## ScAlB₂N₄ (space group P1, No. 1), P1 atomic arrangement with 67% mixed pairs
PBEsol results
remark: doubtful: the cells may differ in a second way, such as a distortion that only some of them made, so their differences needn't come from the stated change
calculated band gap: 2.11 eV

## MoNbCrN₃ (space group Imm2, No. 44)
PBEsol results
density ρ: 8.092 g/cm3
nearest-neighbor distance averaged over all atoms: 2.069 Å
lattice parameter a: 2.998 Å
unit-cell parameter b: 4.227 Å
lattice constant c: 9.162 Å
average nearest-neighbor distance at the 6-coordinate Mo site: 2.172 Å

## TaSe₂ (space group P6₃/mmc, No. 194)
LDA results
average volume per atom: 20.9 Å³/atom
experiment: volume = 21.58 Å³/atom (diffraction)

## AuZn (space group Pm3̄m, No. 221), constrained to the CuZn lattice
r2SCAN results
density of states within about 0.2 eV of the Fermi energy: 0.196 states/eV per atom
average v_F: 15.91 10⁵ m/s

## CaTiO₂Te (space group P3m1, No. 156)
r2SCAN results
average volume per atom: 16.5 Å³/atom

## ordered Hf₀.₂₅Ti₀.₇₅N (space group C2/m, No. 12), (100)-plane biaxial strain: -3%
GFN1-xTB (tight binding) results
strain energy: 22.64 meV/atom
average in-plane stress (tensile positive): -13.91 GPa

## TiSiC2 (space group P3m1), -1.6% uniaxial strain along [11-20]
PBEsol results
lattice parameter a: 3.185 Å
lattice constant c: 15.91 Å
density ρ: 3.602 g/cm3
nearest-neighbor distance averaged over all atoms: 1.932 Å
shortest center-to-vertex distance in the Ti coordination polyhedron: 1.975 Å
maximum first-shell bond length around titanium: 2.071 Å

## KSrHfBiO6 (space group F-43m), +2.25% biaxial strain in the (001) plane, other dimensions held
PBEsol results
nearest-neighbor distance averaged over all atoms: 2.255 Å
shortest center-to-vertex distance in the Bi coordination polyhedron: 2.077 Å
maximum first-shell bond length around bismuth: 2.126 Å

## Fe2Co3Pt (space group Cmmm)
PET-OMat-S (machine-learned potential) results
E_form: -0.03 eV atom⁻¹

## monoclinic Sr₂ZnWO₆, uniaxial [010] strain of +1.5%, laterally clamped
PBEsol results
remark: doubtful
hole eff. mass (directional harmonic avg.): 0.892 m0

## WC-type NbN
PBE results
lattice parameter a: 2.962 Å
lattice constant c: 2.884 Å
density ρ: 8.100 g/cm3
nearest-neighbor distance averaged over all atoms: 2.237 Å
shortest distance between niobium and a neighbouring atom: 2.237 Å
experiment: a = 2.94, c = 2.79 Å (diffraction); NbN (fcc, Fm-3m): density = 8.4 g/cm³ (298 K)

## ordered TaW₀.₅Mo₁.₅ (space group Amm2, No. 38), sheared by +4.5% between the [001] and [100] axes
r2SCAN results
calculated band gap: 0.00 eV

## Pt2AgIn (space group P4/mmm)
PBEsol results
Debye temperature derived from elastic moduli: 266.8 K

## SnSi₂Ge₃ (space group I4̄m2, No. 119)
PBE0 results
calculated lowest direct bandgap: 1.467 eV

## SmCrGe₃ (space group P6₃/mmc, No. 194)
WC results
density of states within about 0.2 eV of the Fermi energy: 2.104 states/eV per atom
spin polarization near the Fermi level: 87.48 %
largest atomic spin magnetic moment: 5.502 Bohr magnetons

## Mg₂PtZn (space group P4/mmm, No. 123)
PBEsol results
remark: doubtful
average v_F: 9.282 10⁵ m/s